Crystal; Symmetry; Case; measured; Method; Remark; Result
Br3 Li1 Sn1; R3c, no. 161; Ge_{Sn}, substituted fraction x = 1/8; -; GW (G0W0 from r²SCAN); -; "calculated widest gap near the Fermi level 4.700 eV; calculated gap between filled and empty levels 4.700 eV"
PZT 50/50 (Pb2ZrTiO6); R3m, no. 160; In_{Pb} (site 2 of 2), substituted fraction x = 1/8; -; DD-r²SCANH; doubtful; calculated widest gap near the Fermi level 1.805 eV
Ge1 Hf2 O8 Sn1; Pm, no. 6; F_{O} (site 5 of 8), substituted fraction x = 1/16; -; hybrid DFT (HSE06); -; "calculated widest gap near the Fermi level 3.188 eV; calculated gap between filled and empty levels 0.000 eV"
Al2 B5 N7; Cm, no. 8; V_{B}^× (site 1 of 3), cell size N_atoms = 42; -; r²SCAN+rVV10; doubtful; calculated widest gap near the Fermi level 0.759 eV
Al2 As1 P1; Pca2_1, no. 29; Ge_{As}, substituted fraction x = 1/8; -; N12; -; "calculated widest gap near the Fermi level 0.506 eV; calculated gap between filled and empty levels 0.000 eV"
Au2 Cl2 Se1; P-1, no. 2; Bi_{Se}, Bi doping level: 16.7%; -; HSE06+D3(BJ); -; "calculated widest gap near the Fermi level 0.471 eV; calculated gap between filled and empty levels 0.000 eV"
Al3 In2 N8 Sc3; P3m1, no. 156; Lu_{Sc} (site 2 of 3), Lu doping level: 8.33%; -; hybrid DFT (HSE06); -; "calculated widest gap near the Fermi level 2.497 eV; calculated gap between filled and empty levels 2.497 eV"
In3GaAs4; Pmm2; neutral Ga vacancy, 32-atom cell; undoped In0.75Ga0.25As (alloy, F-43m): band gap = 0.57 eV (12 K, band-to-band photoluminescence peak); hybrid DFT (HSE06); -; "calculated widest gap near the Fermi level 0.492 eV; calculated gap between filled and empty levels 0.000 eV"
thortveitite-type scandium pyrogermanate; -; Sn_{Ge}, substituted fraction x = 1/6; -; WC; -; "calculated widest gap near the Fermi level 3.960 eV; calculated gap between filled and empty levels 3.960 eV"
Cu3 P1 S2 Se2; Pmn2_1, no. 31; Te_{Se} (site 1 of 2), substituted fraction x = 1/8; -; DFT (r2SCAN); -; "calculated widest gap near the Fermi level 0.654 eV; calculated gap between filled and empty levels 0.654 eV"
Al3 Ga1 N6 Sc2; P4mm, no. 99; -; -; DD-r²SCANH; -; "calculated widest gap near the Fermi level 2.102 eV; calculated gap between filled and empty levels 2.102 eV"
H5 K1 Rb4; R-3m, no. 166; Ba_{Rb} (site 2 of 2), substituted fraction x = 1/12; -; hybrid DFT (HSE06); -; "calculated widest gap near the Fermi level 3.504 eV; calculated gap between filled and empty levels 0.000 eV"